KSb3O5 (P21/c): theory against experiment

Density
- calculated, r²SCAN: 4.68 g/cm³
- expt.: 4.84 g/cm³

Volume
- calculated, r²SCAN: 19.08 Å³/atom
- expt.: 18.39 Å³/atom (diffraction)